Compound & Symmetry & Method & V/N [Å3/atom] & experiment \\
\hline
Nb$_{2}$MoO$_{7}$ & I-4m2, no. 119 & r2SCAN & 14 & - \\
Cs2NiBi2 & Cmcm & r2SCAN+rVV10 & 38 & - \\
ordered Sn$_{0.5}$Ge$_{0.5}$OsS & Pm, no. 6 & r2SCAN & 17 & - \\
RbAs$_{2}$F$_{7}$ & C2, no. 5 & r2SCAN & 17 & - \\
SrAsBr & P2$_{1}$/m, no. 11 & r2SCAN+rVV10 & 27 & - \\
TlSnSeCl & Pmmn, no. 59 & optB86b-vdW & 28 & - \\
TaO2(ClO2) & C2/m & r2SCAN+rVV10 & 15 & - \\
K$_{3}$Ag$_{3}$As$_{2}$ & R-3m, no. 166 & HSE06 & 29 & volume 27.64 Å³/atom (diffraction) \\
AgTeS & Pmn2$_{1}$, no. 31 & r2SCAN & 25 & - \\
YMg$_{2}$Ni & Cmcm, no. 63 & r2SCAN & 22 & - \\
(HF)$_{4}$(NO$_{2}$F) & P1, no. 1 & optB86b-vdW & 12 & - \\
Y3CI4 & C2/m & r2SCAN+rVV10 & 31 & - \\